We ran r2SCAN on a Se-for-S substitution in In2 Pd3 S2 (space group R3̄m, rhombohedral) (1-in-8 replacement) and found that its electronic DOS in a window of about ±0.4 eV centered on the Fermi energy is 0.416 states/eV per atom.

When ordered Sn₀.₅Ge₀.₅ (space group Cm, monoclinic) is calculated with LDA, the electronic DOS in a window of about ±0.4 eV centered on the Fermi energy is 0.112 states/eV per atom.

We ran r2SCAN on Mn1 Sb2 Sr1 (space group P4/nmm, tetragonal) (remark: not the ground state) and found that its electronic DOS in a window of about ±0.4 eV centered on the Fermi energy is 0.435 states/eV per atom and its highest spin magnetic moment among all atomic sites is 4.437 μ_B. Experiment gives Mn1 Sb2 Sr1 (orthorhombic Pnma) an ordered moment of 3.8 μB (for Mn, neutron diffraction).

We ran LDA (VWN) on a neutral Pt-site vacancy (site 3 of 3) in Pd1 Pt5 (space group P4/mmm, tetragonal) (supercell of 24 atoms) and found that its electronic DOS in a window of about ±0.4 eV centered on the Fermi energy is 1.531 states/eV per atom.

When Ti5In3 (space group P63/mcm) is calculated with r²SCAN+SOC, the electronic DOS in a window of about ±0.4 eV centered on the Fermi energy is 1.081 states/eV per atom.

When Ir1 Si7 Y4 (space group Cmmm, orthorhombic) (small pair separation) is calculated with HSE06, the electronic DOS in a window of about ±0.4 eV centered on the Fermi energy is 0.347 states/eV per atom.

We ran HISS on an Ir-for-Hf substitution in Co2 Hf1 Si2 (space group I4/mmm, tetragonal) (11.1% Ir doping) and found that its electronic DOS in a window of about ±0.4 eV centered on the Fermi energy is 0.267 states/eV per atom.

We ran r²SCAN+rVV10 on Fe4 Ni4 Pt5 (space group P1̄, triclinic) and found that its electronic DOS in a window of about ±0.4 eV centered on the Fermi energy is 0.652 states/eV per atom, its spin polarisation of the electronic states near the Fermi level is -57.35 % and its highest spin magnetic moment among all atomic sites is 3.346 μ_B.

When Ge1 Mn3 (space group P6₃/mmc, hexagonal) is calculated with r2SCAN, the electronic DOS in a window of about ±0.4 eV centered on the Fermi energy is 0.710 states/eV per atom, the spin polarisation of the electronic states near the Fermi level is -29.54 % and the highest spin magnetic moment among all atomic sites is 3.583 μ_B. When it is measured, the ordered moment is 2 μB (hexagonal, for Mn, neutron diffraction).

When a neutral interstitial H atom in Al4 Au8 Y1 (space group C2/m, monoclinic) (supercell of 26 atoms) is calculated with LDA, the electronic DOS in a window of about ±0.4 eV centered on the Fermi energy is 0.316 states/eV per atom.

We ran PBEsol on Hf1 O1 Zn1 Zr2 (space group Cmc2₁, orthorhombic) and found that its electronic DOS in a window of about ±0.4 eV centered on the Fermi energy is 0.671 states/eV per atom, its G_Hill is 79.96 GPa, its Young's modulus (Voigt–Reuss–Hill average) is 203.6 GPa, its maximum phonon frequency at Γ (simulation cell) is 457.6 cm^-1, its energy relative to the composition-weighted average of Zr₃ZnO and Hf₃ZnO in their Cmcm forms is -1.035 meV atom⁻¹ and its ν_VRH is 0.273.

We ran LDA on W substituting for Zr (site 1 of 3) in Zr5Ti3N8 (space group P4/mmm) (20% W) and found that its electronic DOS in a window of about ±0.4 eV centered on the Fermi energy is 0.421 states/eV per atom.

We ran HSE06 on Ru substituting for Rh (4-fold site) in La2Rh3PtP4 (space group C222) (1 in 9) and found that its electronic DOS in a window of about ±0.4 eV centered on the Fermi energy is 0.314 states/eV per atom.

We ran HSE06 on a neutral Al-site vacancy (site 1 of 4) in Ag1 Al7 (space group P4/mmm, tetragonal) (supercell of 32 atoms) and found that its electronic DOS in a window of about ±0.4 eV centered on the Fermi energy is 0.330 states/eV per atom.

We ran LDA on neutral As on the P site in As2 B1 In2 P1 (space group Imm2, orthorhombic) (supercell of 30 atoms) and found that its electronic DOS in a window of about ±0.4 eV centered on the Fermi energy is 0.116 states/eV per atom.

When Ir4 Mo1 Ni2 W5 (space group Cm, monoclinic) is calculated with r2SCAN, the electronic DOS in a window of about ±0.4 eV centered on the Fermi energy is 0.714 states/eV per atom and the energy relative to the composition-weighted average of Mo₃Ir₂Ni and W₃Ir₂Ni in their P6̄m2 forms is 0.984 meV atom⁻¹.

When neutral Ga on the Fe site (site 3 of 3) in Co4 Fe3 Ga1 (space group P4/mmm, tetragonal) (supercell of 32 atoms) is calculated with r2SCAN, the electronic DOS in a window of about ±0.4 eV centered on the Fermi energy is 0.303 states/eV per atom, the spin polarisation of the electronic states near the Fermi level is 6.89 %, the total spin moment ms of the cell is 54.97 μ_B and the highest spin magnetic moment among all atomic sites is 3.051 μ_B.

When neutral Pt on the Al site in Al1 Pt1 Y2 (space group P4/mmm, tetragonal) (supercell of 32 atoms) is calculated with r²SCAN+SOC, the electronic DOS in a window of about ±0.4 eV centered on the Fermi energy is 0.457 states/eV per atom.

We ran PBEsol on a neutral Ir-site vacancy in Ba1 Ga9 Ir2 (space group P6/mmm, hexagonal) (supercell of 24 atoms) and found that its electronic DOS in a window of about ±0.4 eV centered on the Fermi energy is 0.336 states/eV per atom.

We ran optPBE-vdW on Ga substituting for Pt in Pt3Al (space group Pm-3m) (1 in 24) and found that its electronic DOS in a window of about ±0.4 eV centered on the Fermi energy is 0.488 states/eV per atom.

We ran rev-vdW-DF2 on Pd12Au3Bi (space group P4/mmm) and found that its electronic DOS in a window of about ±0.4 eV centered on the Fermi energy is 1.132 states/eV per atom.

We ran HSE06 on a neutral Se interstitial in As1 C2 Se1 Ti4 (space group P6̄m2, hexagonal) (supercell of 32 atoms) and found that its electronic DOS in a window of about ±0.4 eV centered on the Fermi energy is 0.276 states/eV per atom.

When Mg substituting for Al (next to 4 N) in Al3N2As (space group P63mc) (1 in 24) is calculated with HSE03, the electronic DOS in a window of about ±0.4 eV centered on the Fermi energy is 0.066 states/eV per atom.

We ran HSE06 on Ag substituting for Na in Na2LiAu3 (space group P63/mmc) (1 in 12) and found that its electronic DOS in a window of about ±0.4 eV centered on the Fermi energy is 0.219 states/eV per atom.